Calculated properties

[HSE06] In2AlP3 (P3m1), neutral phosphorus-site vacancy (next to 3 Al and 1 In), 24-atom supercell: calculated max. energy gap near E_F = 0.481 eV, calculated ε(lowest unoccupied) − ε(highest occupied) = 0.000 eV
[r²SCANh] layered lithium cobalt oxide, neutral oxygen-site vacancy, 28-atom supercell: calculated max. energy gap near E_F = 2.483 eV, calculated ε(lowest unoccupied) − ε(highest occupied) = 2.483 eV
[PBE] sodium indium tungstate (P2), neutral oxygen-site vacancy (site 4 of 4), 24-atom supercell: calculated max. energy gap near E_F = 1.904 eV, calculated ε(lowest unoccupied) − ε(highest occupied) = 1.904 eV
[HSE06+D3(BJ)] Sr2CaF6 (P-3m1): calculated max. energy gap near E_F = 9.291 eV, calculated ε(lowest unoccupied) − ε(highest occupied) = 9.291 eV
[HSEsol] WMoS2Te2 (P3m1): calculated max. energy gap near E_F = 0.836 eV, calculated ε(lowest unoccupied) − ε(highest occupied) = 0.836 eV
[PBEsol] SnGeO4 (I41/a): calculated max. energy gap near E_F = 0.900 eV, calculated ε(lowest unoccupied) − ε(highest occupied) = 0.900 eV
[HSE06+D3(BJ)] bixbyite lanthanum oxide: calculated max. energy gap near E_F = 4.925 eV, calculated ε(lowest unoccupied) − ε(highest occupied) = 4.925 eV [measured: La2O3 (C-form, Ia-3): optical gap = 5.6 eV (film, onset of strong absorption, UV absorption edge)]
[PBE0] ferroelectric lithium tantalate (R3c): calculated max. energy gap near E_F = 5.950 eV, calculated ε(lowest unoccupied) − ε(highest occupied) = 5.950 eV [measured: band gap = 4.6 eV]
[HSEsol] protactinium pentachloride (C2/c), hafnium at the protactinium position, Hf doping level: 16.7%: calculated max. energy gap near E_F = 2.624 eV, calculated ε(lowest unoccupied) − ε(highest occupied) = 0.897 eV, total magnetization of the cell = 1 μ_B, maximum site-projected spin moment = 0.500 μ_B
[HSE06@PBE] hexagonal InGaO3 (P63/mmc): calculated max. energy gap near E_F = 3.169 eV, calculated ε(lowest unoccupied) − ε(highest occupied) = 3.169 eV [measured: InGaO3 (β-Ga2O3 type, C2/m): band gap = 3.3 eV (approximate)]
[GFN1-xTB (tight binding)] SiGe (P3m1): calculated max. energy gap near E_F = 0.388 eV, calculated ε(lowest unoccupied) − ε(highest occupied) = 0.388 eV [measured: Si0.5Ge0.5 (alloy, amorphous): optical gap = 1.45 eV (film, hydrogenated a-Si,Ge:H, about 50 at.% Ge, glow discharge, Tauc plot)]
[PBEsol] Li3NbS4 (P-43m), Ga substituting for Li, 16.7% Ga: calculated max. energy gap near E_F = 1.809 eV, calculated ε(lowest unoccupied) − ε(highest occupied) = 1.809 eV
[LDA] MgCd2Zn2S5 (R3m), selenium at the sulfur position (site 2 of 5), site fraction 1/20: calculated max. energy gap near E_F = 1.265 eV, calculated ε(lowest unoccupied) − ε(highest occupied) = 1.265 eV
[HSE06@PBE] W3MoS8 (Pmm2): calculated max. energy gap near E_F = 1.431 eV, calculated ε(lowest unoccupied) − ε(highest occupied) = 1.431 eV [measured: Mo0.25W0.75S2 (alloy, P63/mmc): optical gap = 1.9 eV (1 layer, reflectance contrast at room temperature)]
[PBE0@PBE] LiCaSb (P4/nmm), Bi substituting for Sb, under +1% of biaxial strain in the (001) plane (on the ordered crystal's own axes), 1 in 8: calculated max. energy gap near E_F = 2.125 eV, calculated ε(lowest unoccupied) − ε(highest occupied) = 2.125 eV
[HSE06@PBE] Mo4Se7Te (P3m1), neutral selenium-site vacancy (site 3 of 7), 36-atom supercell: calculated max. energy gap near E_F = 0.677 eV, calculated ε(lowest unoccupied) − ε(highest occupied) = 0.677 eV
[HSEsol] SnSi2N4 (P21/m): calculated max. energy gap near E_F = 3.632 eV, calculated ε(lowest unoccupied) − ε(highest occupied) = 3.632 eV
[HSEsol] Zn2SiO4 (I-42d): calculated max. energy gap near E_F = 4.621 eV, calculated ε(lowest unoccupied) − ε(highest occupied) = 4.621 eV [measured: Zn2SiO4 (willemite, R-3): band gap = 5.4 eV]
[HSE06] Pb2CuTeO6 (I4/m): calculated max. energy gap near E_F = 2.555 eV, calculated ε(lowest unoccupied) − ε(highest occupied) = 2.555 eV, maximum site-projected spin moment = 0.769 μ_B
[B3LYP] MgNiO2 (C2/m): calculated max. energy gap near E_F = 3.486 eV, calculated ε(lowest unoccupied) − ε(highest occupied) = 3.486 eV, maximum site-projected spin moment = 1.708 μ_B
[HSE06@PBE] In3AlGa2S3Se3, tellurium at the selenium position in a sheet, site fraction 1/9: calculated max. energy gap near E_F = 2.097 eV, calculated ε(lowest unoccupied) − ε(highest occupied) = 2.097 eV
[r²SCAN+rVV10] wolframite indium tantalate, neutral interstitial hydrogen, 24-atom supercell: calculated max. energy gap near E_F = 4.010 eV, calculated ε(lowest unoccupied) − ε(highest occupied) = 0.000 eV
[PBE+D3] tin diselenide, bromine at the selenium position in a sheet, Br doping level: 12.5%: calculated max. energy gap near E_F = 0.849 eV, calculated ε(lowest unoccupied) − ε(highest occupied) = 0.000 eV
[HSE06@PBE] Ga3AlO6 (R3), neutral Ga-on-Al antisite, 40-atom cell: calculated max. energy gap near E_F = 4.586 eV, calculated ε(lowest unoccupied) − ε(highest occupied) = 4.586 eV [measured: Al0.5Ga1.5O3 (alloy, monoclinic beta, C2/m): band gap = 5.15 eV (film, XPS energy loss onset)]